DFT results

| formula | symmetry | case | theory | remark | result | expt. |
|---|---|---|---|---|---|---|
| Cd3Zn2Se5 | Imm2 | - | r2SCAN0 | - | theoretical band gap Eg 2.68 eV | Cd0.6Zn0.4Se (alloy, hexagonal wurtzite, P63mc): band gap 2.2 eV (film, 300 K, optical transmission) |
| manganese iron aluminum oxide Mn₆FeAlO₂ | Fm3̄m | - | PBEsol | - | total magnetic moment per atom 1.86 μ_B/atom | - |
| Ba₂AgTl₄Al₃ intermetallic | P4̄m2 | - | HSE06 | - | E_form -0.23 eV atom⁻¹ | - |
| Sr2MoCdO6 | Fm-3m | - | r2SCAN+D3(BJ) | - | cell volume per atom 13.7 Å3/atom | - |
| Ti2TaAl3 | Cmmm | -1.2% uniaxial strain along [100] | PBEsol | - | cell volume per atom 15.9 Å3/atom | - |
| barium selenide Ba₂Se₃ | P1̄ | - | LDA | - | Debye temperature from elastic constants 156.6 K | - |
| SrGaP₂O₈ | C2/m | - | PBEsol | - | reflectance (589 nm) 3.564 %; n at 589 nm 1.421; extinction coefficient at 589 nm 0.181; n at 193 nm 2.085; extinction coefficient at 193 nm 0.104 | - |
| Mn₂CrGeS₆ | R3 | [0001] axis strained uniaxially by +4.5% | PBEsol | - | total magnetic moment per atom 0.61 μ_B/atom | - |
| NbO (niobium(II) oxide) | P6̄m2 | - | PBEsol | - | E_form -1.57 eV atom⁻¹ | NbO (Pm-3m): formation enthalpy -405.8 kJ/mol (298 K) |
| ZrGaNi₆ intermetallic | P4/mmm | - | MACE-MPA-0 (machine-learned potential) | - | lowest q = 0 optical phonon frequency ν_opt (minus sign if imaginary) 112.8 1/cm | - |
| Hf3Fe4In | R-3m | - | MACE-MPA-0 (machine-learned potential) | - | E_form -0.19 eV atom⁻¹ | - |
| Bi₂O₂Se (bismuth oxyselenide) | I4/mmm | [001]–[100] shear strain: +1.5% | PBEsol | - | strain energy per atom 0.251 meV atom⁻¹; σ_shear 0.297 GPa | - |
| C6N4 | P-43m | - | HSE06+D3(BJ) | - | bulk modulus K 348 GPa | - |
| 84R-carborundum | R3m | - | GAM | - | E_form -0.09 eV atom⁻¹ | SiC (phase not stated): formation enthalpy -65.3 kJ/mol (298 K, marked uncertain) |
| B4P3Bi | Amm2 | - | revTPSS | - | cell volume per atom 13.6 Å3/atom | - |
| NbNi₅ intermetallic | C2/m | - | MACE-MPA-0 (machine-learned potential) | - | bulk modulus K 213 GPa | - |
| CH₄ (methane) | I4̄3m | at 1 GPa | optB88-vdW | - | theoretical Eg^dir 8.160 eV | - |
| nickel indium telluride Ni₃In₂Te₂ | C2/m | - | r2SCAN | - | E_form -0.22 eV atom⁻¹ | - |
| titanium platinum nickel silicide Ti₃Pt₂NiSi₃ | Imm2 | - | HSE06 | - | theoretical Eg^dir 1.353 eV | - |
| Cs2InCl5 | P4/mmm | - | TPSS | doubtful: it includes the strain energy of another functional's geometry | E_form -1.67 eV atom⁻¹ | - |
| lanthanum silver silicide LaAg₂Si₂ | I4/mmm | - | HSE06 | doubtful: it includes the strain energy of another functional's geometry | E_form -0.50 eV atom⁻¹ | - |
| ordered InSe₁.₂₅S₀.₇₅ | Cm | Cm site ordering, fraction of unlike pairs = 40% | rVV10 | - | relative energy vs. the Cm ordering with 44% heteroatomic pairs -3.243 meV atom⁻¹ | - |
| Pt₇In intermetallic | Fm3̄m | - | rSCAN | - | theoretical band gap Eg 0.00 eV | - |
| Hf3SSe2Te3 | P3m1 | +1.6% biaxial strain in the (0001) plane | TPSS | - | electronic DOS in a window of about ±0.2 eV centered on the Fermi energy 0.193 states/eV per atom | - |